Simulation summary

Task: estimate the DFT (r2SCAN) result for MgCr₃VSe₈ [R3m, #160] (remark: doubtful: the gap is so narrow that the bands may be inverted).
Answer: m_e* 1.39 m_0

Q: What does r²SCAN+rVV10 give for SnGeSTe [Pm, #6] (+1.5% axial strain in the [010] direction)?
A: The distance from tellurium to the furthest atom in its first coordination sphere is 2.926 Å and the average Poisson strain is -0.566 %.

Q: What does MACE-MPA-0 (machine-learned potential) give for FePt₄Ni₄ [I4/mmm, #139] (-2.4% axial strain in the [100] direction)?
A: The volume is 13.2 Å3/atom.

Q: What does DFT (PBEsol) give for La₃Zn₄Si₂ [P-62m, #189]?
A: The compression modulus is 70 GPa.

Q: What does PET-OMAD-S (machine-learned potential) give for TiAlMo₁₂ [P2/m, #10]?
A: The volume is 15.2 Å3/atom.

In the lab, unstrained Ni2In3 (P-3m1) shows a volume of 17.65 Å³/atom (diffraction).
Task: estimate the DFT (r2SCAN) result for Ni₂In₃ [P-3m1, #164] (-1.5% axial strain in the [11-20] direction).
Answer: volume 17.5 Å3/atom

Q: What does EAM (force field) give for Au7Pb [Fm-3m]?
A: The speed of sound (longitudinal, polycrystalline) is 2.940 km s⁻¹, the polycrystalline transverse sound velocity is 0.999 km s⁻¹ and the elastic Debye temperature θ_D is 128.0 K.

Q: What does hybrid DFT (HSE06) give for Ba₂LaTaO₆ [R-3, #148] (+0.75% axial strain in the [1-100] direction) (remark: doubtful: the cells may differ in a second way, such as a distortion that only some of them made, so their differences needn't come from the stated change)?
A: The calculated energy gap is 5.09 eV.

Measurements on BiInS3 (Pnma) find a band gap of 1.3 eV (film, 500 nm, optical absorption).
Task: estimate the HSE06+D3(BJ) result for BiInS₃ [Cmc2₁, #36].
Answer: calculated energy gap 2.33 eV

Task: estimate the DFT (LDA) result for CaLaMn₄As₄ [P4/mmm, #123] (remark: doubtful: it includes the strain energy of another functional's geometry).
Answer: E_form -0.37 eV per atom

Measurements on Sn (I41/amd) find a Young's modulus of 55 GPa (polycrystal, rolled). Measurements on Sn (tetragonal, I41/amd) find a shear modulus of 20.4 GPa (polycrystal).
Q: What does DFT (LDA) give for bct Sn [I4/mmm]?
A: The D(E) averaged from about 0.2 eV below to about 0.2 eV above E_F is 0.535 states/eV per atom, the ⟨v_F⟩ is 15.12 10⁵ m/s, the G_Hill is 11.68 GPa, the Young's modulus (Voigt–Reuss–Hill average) is 32.77 GPa, the C11 is 63.41 GPa and the C12 is 49.29 GPa.

Q: What does GLLB-SC give for Zn4SeTe2S [Cm] (-0.8% uniaxial strain along [001])?
A: The m_e* is 0.13 m_0.

Task: estimate the hybrid DFT (HSE06) result for Sc₄Si₃GeO₁₄ [R-3m, #166].
Answer: calculated energy gap 5.49 eV

As measured, Bi2Se2Te (alloy, R-3m) has a band gap of 0.25 eV (ARPES at 10-80 K).
Task: estimate the HISS+SOC result for Bi2Se2Te [R3m].
Answer: calculated E_g^dir 0.203 eV

Q: What does DFT (PBEsol) give for YPd₂Al₃ [P6/mmm, #191] (at the lattice parameters of UPd₂Al₃)?
A: The compression modulus is 128 GPa.

Q: What does HSE06+D3 give for C₂₈H₂₆Ge₂ [P-1, #2] (remark: doubtful: two programs disagree under rVV10)?
A: The m_e* is 3.59 m_0.